DFT results

* Ba4Pd4Li3AgZn4 (space group R3m): PET-OMat-S (machine-learned potential) elastic tensor component C$_{44}$ 8.80 GPa, Poisson's ratio ν$_{H}$ in the Hill approximation 0.338, longitudinal sound speed in the polycrystalline material 3.069 km s⁻¹, polycrystalline shear wave velocity 1.520 km s⁻¹, Θ$_{D}$ (elastic) 173.1 K
* ZnCd$_{2}$Mg$_{3}$S$_{6}$ (space group P-4m2): PET-MAD-S 1.6 (machine-learned potential) elastic tensor component C$_{44}$ 29.99 GPa, Poisson's ratio ν$_{H}$ in the Hill approximation 0.348, longitudinal sound speed in the polycrystalline material 5.161 km s⁻¹, polycrystalline shear wave velocity 2.489 km s⁻¹, Θ$_{D}$ (elastic) 293.1 K
* SnCd$_{2}$SiAs$_{4}$ (space group I-42m): PET-MAD-S 1.6 (machine-learned potential) elastic tensor component C$_{44}$ 39.02 GPa, Poisson's ratio ν$_{H}$ in the Hill approximation 0.291, longitudinal sound speed in the polycrystalline material 4.222 km s⁻¹, polycrystalline shear wave velocity 2.293 km s⁻¹, Θ$_{D}$ (elastic) 256.6 K
* Al$_{3}$Ru$_{4}$Ti (space group P4/mmm): PET-OMat-S (machine-learned potential) elastic tensor component C$_{44}$ 101.1 GPa, Poisson's ratio ν$_{H}$ in the Hill approximation 0.292, longitudinal sound speed in the polycrystalline material 6.384 km s⁻¹, polycrystalline shear wave velocity 3.459 km s⁻¹, Θ$_{D}$ (elastic) 478.6 K
* PdCaCl$_{4}$ (space group I4/mcm): MACE-MPA-0 (machine-learned potential) elastic tensor component C$_{44}$ 13.83 GPa, Poisson's ratio ν$_{H}$ in the Hill approximation 0.340
* ErSb2O4Cl (space group P4/mmm): MACE-MPA-0 (machine-learned potential) elastic tensor component C$_{44}$ 26.56 GPa, Poisson's ratio ν$_{H}$ in the Hill approximation 0.284, longitudinal sound speed in the polycrystalline material 4.655 km s⁻¹, polycrystalline shear wave velocity 2.555 km s⁻¹, Θ$_{D}$ (elastic) 340.8 K
* Co2AlPb2 (space group P-3m1): MACE-MPA-0 (machine-learned potential) elastic tensor component C$_{44}$ 4.01 GPa, Poisson's ratio ν$_{H}$ in the Hill approximation 0.334
* GaRuF$_{6}$ (space group R-3): DFT (PBEsol) elastic tensor component C$_{44}$ 61.39 GPa, max. atomic spin moment m$_{s}$ 0.690 μ_B, Poisson's ratio ν$_{H}$ in the Hill approximation 0.174, longitudinal sound speed in the polycrystalline material 4.295 km s⁻¹, polycrystalline shear wave velocity 2.697 km s⁻¹, Θ$_{D}$ (elastic) 386.4 K
* PdHf$_{2}$Sb$_{3}$ (space group P-4m2): PET-OMat-S (machine-learned potential) elastic tensor component C$_{44}$ 36.86 GPa, Poisson's ratio ν$_{H}$ in the Hill approximation 0.342, longitudinal sound speed in the polycrystalline material 3.686 km s⁻¹, polycrystalline shear wave velocity 1.806 km s⁻¹, Θ$_{D}$ (elastic) 214.5 K
* In5GeS4 (space group I4/m): SevenNet-l3i5 (machine-learned potential) elastic tensor component C$_{44}$ 16.37 GPa, Poisson's ratio ν$_{H}$ in the Hill approximation 0.300, longitudinal sound speed in the polycrystalline material 3.471 km s⁻¹, polycrystalline shear wave velocity 1.855 km s⁻¹, Θ$_{D}$ (elastic) 218.7 K
* SrZnS2O8 (space group P-3): MACE-MPA-0 (machine-learned potential) elastic tensor component C$_{44}$ 19.90 GPa, Poisson's ratio ν$_{H}$ in the Hill approximation 0.237, longitudinal sound speed in the polycrystalline material 4.311 km s⁻¹, polycrystalline shear wave velocity 2.531 km s⁻¹, Θ$_{D}$ (elastic) 353.1 K
* CdPb$_{2}$NSb (space group P4/mmm): PET-OMat-S (machine-learned potential) elastic tensor component C$_{44}$ 28.92 GPa, Poisson's ratio ν$_{H}$ in the Hill approximation 0.291, longitudinal sound speed in the polycrystalline material 3.337 km s⁻¹, polycrystalline shear wave velocity 1.811 km s⁻¹, Θ$_{D}$ (elastic) 206.8 K
* Cu$_{2}$Fe$_{5}$Cr (space group I4/mmm): r2SCAN meta-GGA (remark: doubtful) elastic tensor component C$_{44}$ 77.64 GPa, max. atomic spin moment m$_{s}$ 3.103 μ_B
* NiPt$_{2}$Ta (space group I4/mmm): EAM (force field) (remark: doubtful: it relaxed to a cell whose proportions differ from the given one's by over 8%) elastic tensor component C$_{44}$ 73.60 GPa, Poisson's ratio ν$_{H}$ in the Hill approximation 0.391, longitudinal sound speed in the polycrystalline material 3.931 km s⁻¹, polycrystalline shear wave velocity 1.661 km s⁻¹, Θ$_{D}$ (elastic) 229.6 K
* Al$_{5}$AgCo$_{4}$ (space group P4/mmm): PET-OMat-S (machine-learned potential) elastic tensor component C$_{44}$ 87.80 GPa, Poisson's ratio ν$_{H}$ in the Hill approximation 0.272, longitudinal sound speed in the polycrystalline material 6.251 km s⁻¹, polycrystalline shear wave velocity 3.496 km s⁻¹, Θ$_{D}$ (elastic) 498.1 K
* InAlNi$_{2}$Ta$_{2}$ (space group P-4m2), on the lattice of Ta2Pt2AlIn: DFT (PBEsol) elastic tensor component C$_{44}$ 58.26 GPa, Poisson's ratio ν$_{H}$ in the Hill approximation 0.203, longitudinal sound speed in the polycrystalline material 4.257 km s⁻¹, polycrystalline shear wave velocity 2.598 km s⁻¹, Θ$_{D}$ (elastic) 320.6 K
* Ti$_{4}$GeC$_{2}$P (space group P-6m2): PET-MAD-S 1.6 (machine-learned potential) elastic tensor component C$_{44}$ 150.4 GPa, Poisson's ratio ν$_{H}$ in the Hill approximation 0.217, longitudinal sound speed in the polycrystalline material 7.614 km s⁻¹, polycrystalline shear wave velocity 4.577 km s⁻¹, Θ$_{D}$ (elastic) 642.4 K
* In3Se2S (space group P3m1), at 3 GPa: PET-OMat-S+D3(BJ) (machine-learned potential) elastic tensor component C$_{44}$ 22.16 GPa, Poisson's ratio ν$_{H}$ in the Hill approximation 0.297
* GaZnAu$_{6}$ (space group P-6m2): PET-OMAD-S (machine-learned potential) elastic tensor component C$_{44}$ 10.42 GPa, Poisson's ratio ν$_{H}$ in the Hill approximation 0.452, longitudinal sound speed in the polycrystalline material 3.141 km s⁻¹, polycrystalline shear wave velocity 0.929 km s⁻¹, Θ$_{D}$ (elastic) 124.1 K
* Ga$_{3}$Ni$_{4}$In (space group R-3m): MACE-MPA-0 (machine-learned potential) elastic tensor component C$_{44}$ 27.05 GPa, Poisson's ratio ν$_{H}$ in the Hill approximation 0.402, longitudinal sound speed in the polycrystalline material 4.306 km s⁻¹, polycrystalline shear wave velocity 1.741 km s⁻¹, Θ$_{D}$ (elastic) 247.5 K
* CoNi$_{2}$Mn (space group I4/mmm): MEAM (force field) elastic tensor component C$_{44}$ 92.43 GPa, Poisson's ratio ν$_{H}$ in the Hill approximation 0.322
* CuAu-ordered GaInP$_{2}$ (space group P-4m2): SevenNet-l3i5 (machine-learned potential) elastic tensor component C$_{44}$ 44.79 GPa, Poisson's ratio ν$_{H}$ in the Hill approximation 0.248, Vickers hardness (empirical model) 5.713 GPa, longitudinal sound speed in the polycrystalline material 5.097 km s⁻¹, polycrystalline shear wave velocity 2.950 km s⁻¹, Θ$_{D}$ (elastic) 340.2 K
* Zr$_{4}$C$_{2}$TeSe (space group P-6m2): SevenNet-l3i5 (machine-learned potential) elastic tensor component C$_{44}$ 63.73 GPa, Poisson's ratio ν$_{H}$ in the Hill approximation 0.325, longitudinal sound speed in the polycrystalline material 5.761 km s⁻¹, polycrystalline shear wave velocity 2.932 km s⁻¹, Θ$_{D}$ (elastic) 376.4 K
* ZnCo$_{3}$Mn$_{5}$Ti$_{3}$ (space group P3m1): SevenNet-l3i5 (machine-learned potential) elastic tensor component C$_{44}$ 43.90 GPa, Poisson's ratio ν$_{H}$ in the Hill approximation 0.349, longitudinal sound speed in the polycrystalline material 5.920 km s⁻¹, polycrystalline shear wave velocity 2.848 km s⁻¹, Θ$_{D}$ (elastic) 411.9 K
* InZn$_{2}$Y$_{2}$ (space group P4/mbm): PET-OMAD-S (machine-learned potential) elastic tensor component C$_{44}$ 51.69 GPa, Poisson's ratio ν$_{H}$ in the Hill approximation 0.269, longitudinal sound speed in the polycrystalline material 4.199 km s⁻¹, polycrystalline shear wave velocity 2.360 km s⁻¹, Θ$_{D}$ (elastic) 279.4 K
* AgRh$_{2}$Fe (space group P4/mmm): SevenNet-0 (machine-learned potential) (remark: not the ground state; doubtful: it relaxed to a cell whose proportions differ from the given one's by over 8%) elastic tensor component C$_{44}$ 65.53 GPa, Poisson's ratio ν$_{H}$ in the Hill approximation 0.344, longitudinal sound speed in the polycrystalline material 4.535 km s⁻¹, polycrystalline shear wave velocity 2.213 km s⁻¹, Θ$_{D}$ (elastic) 299.5 K
* NbTaTiN$_{3}$ (space group P3m1): PET-OMat-S (machine-learned potential) elastic tensor component C$_{44}$ 157.6 GPa, Poisson's ratio ν$_{H}$ in the Hill approximation 0.336, longitudinal sound speed in the polycrystalline material 6.613 km s⁻¹, polycrystalline shear wave velocity 3.283 km s⁻¹, Θ$_{D}$ (elastic) 500.9 K; vs measured: NbTaTiN3 (alloy, Fm-3m): Debye temperature = 673 K (calorimetric, T^3 term of low-temperature heat capacity)
* Pt2ZnGa2 (space group P-3m1): PET-OMat-S (machine-learned potential) elastic tensor component C$_{44}$ 47.14 GPa, Poisson's ratio ν$_{H}$ in the Hill approximation 0.345, longitudinal sound speed in the polycrystalline material 4.017 km s⁻¹, polycrystalline shear wave velocity 1.955 km s⁻¹, Θ$_{D}$ (elastic) 255.5 K
* AuMo$_{2}$Se$_{4}$ (space group Fd-3m), on the lattice of Cr2AuSe4: r2SCAN meta-GGA elastic tensor component C$_{44}$ 20.22 GPa, max. atomic spin moment m$_{s}$ 2.098 μ_B, Poisson's ratio ν$_{H}$ in the Hill approximation 0.454, longitudinal sound speed in the polycrystalline material 4.097 km s⁻¹, polycrystalline shear wave velocity 1.185 km s⁻¹, Θ$_{D}$ (elastic) 144.7 K
* Pb$_{2}$TiMnLa (space group I-4m2): MACE-MPA-0 (machine-learned potential) (remark: not the ground state) elastic tensor component C$_{44}$ 16.43 GPa, Poisson's ratio ν$_{H}$ in the Hill approximation 0.381, longitudinal sound speed in the polycrystalline material 3.054 km s⁻¹, polycrystalline shear wave velocity 1.337 km s⁻¹, Θ$_{D}$ (elastic) 152.9 K
* Zn$_{2}$AuYGe (space group I4mm): PET-OMat-S (machine-learned potential) elastic tensor component C$_{44}$ 37.55 GPa, Poisson's ratio ν$_{H}$ in the Hill approximation 0.307, longitudinal sound speed in the polycrystalline material 4.002 km s⁻¹, polycrystalline shear wave velocity 2.113 km s⁻¹, Θ$_{D}$ (elastic) 262.6 K
* Ag$_{5}$TiMg$_{4}$ (space group P4/mmm): PET-OMat-S (machine-learned potential) (remark: doubtful: it relaxed to a cell whose proportions differ from the given one's by over 8%) elastic tensor component C$_{44}$ 49.78 GPa, Poisson's ratio ν$_{H}$ in the Hill approximation 0.316, longitudinal sound speed in the polycrystalline material 4.168 km s⁻¹, polycrystalline shear wave velocity 2.164 km s⁻¹, Θ$_{D}$ (elastic) 273.5 K